{"formula": "β-bismuth monoiodide", "experimental value": "band gap = 0.09 eV (ARPES)", "xc": "HSE", "theoretical band gap [eV]": 1.10}
{"formula": "CaHfRu6B4", "sg": "Pmmm", "xc": "r²SCAN", "theoretical band gap [eV]": 0.00}
{"formula": "Hf2TiS6", "sg": "P-31m", "xc": "r²SCAN+rVV10", "theoretical band gap [eV]": 0.81}
{"formula": "BiCuS2", "sg": "R-3m", "experimental value": "BiCuS2 (Pnma): band gap = 1.65 eV (approximate value)", "xc": "HSE", "theoretical band gap [eV]": 1.12}
{"formula": "wurtsalt ZnZrN2", "xc": "DD-r²SCANH with spin-orbit coupling", "theoretical band gap [eV]": 3.32}
{"formula": "Mg3SiN", "sg": "Pm-3m", "xc": "r²SCAN+rVV10", "theoretical band gap [eV]": 0.00}
{"formula": "NaBa3SbO6", "sg": "R-3c", "xc": "HSE", "theoretical band gap [eV]": 4.75}
{"formula": "Rb3OBr", "sg": "Pm-3m", "xc": "HSE", "theoretical band gap [eV]": 1.61}
{"formula": "Ge6SiAs4", "sg": "Cm", "xc": "HSE", "theoretical band gap [eV]": 0.75}
{"formula": "KZn4Sb3O12", "sg": "R3", "xc": "G0W0 with spin-orbit coupling", "theoretical band gap [eV]": 4.28}
{"formula": "PbPd(CO3)2", "sg": "P-1", "xc": "B3LYP", "theoretical band gap [eV]": 3.89}
{"formula": "LiAgI2", "sg": "P-4m2", "xc": "DD-RSH-CAM with spin-orbit coupling", "theoretical band gap [eV]": 4.49}
{"formula": "Cs3Mn2GeCl9", "sg": "P-3m1", "xc": "HSE", "theoretical band gap [eV]": 3.81}
{"formula": "Li3PO2S2", "sg": "Pbca", "xc": "HSE", "theoretical band gap [eV]": 4.87}
{"formula": "LiCd2BrCl4", "sg": "R3m", "xc": "HSE06+D3", "theoretical band gap [eV]": 4.43}
{"formula": "Mg6HfAlB4", "sg": "P-6m2", "xc": "r²SCAN", "theoretical band gap [eV]": 0.00}
{"formula": "Rb4(NO2)I3", "sg": "C2", "xc": "r²SCAN", "theoretical band gap [eV]": 3.23}
{"formula": "LuPdPb", "sg": "P-62m", "xc": "GGA-PBE", "theoretical band gap [eV]": 0.00}
{"formula": "FeZrS", "sg": "F-43m", "xc": "r²SCAN", "theoretical band gap [eV]": 0.79}
{"formula": "Ni6Ga2B", "sg": "Fm-3m", "xc": "r²SCAN", "theoretical band gap [eV]": 0.00}
{"formula": "LiAl(TeO3)2", "sg": "P21", "xc": "HSE", "theoretical band gap [eV]": 5.46}
{"formula": "jagüéite (Cu2Pd3Se4)", "xc": "HSE", "theoretical band gap [eV]": 0.00}
{"formula": "GeRuTe", "sg": "P21/c", "xc": "HSE", "theoretical band gap [eV]": 0.77}
{"formula": "InNbO3", "sg": "R-3", "xc": "vdW-DF-cx", "theoretical band gap [eV]": 0.91}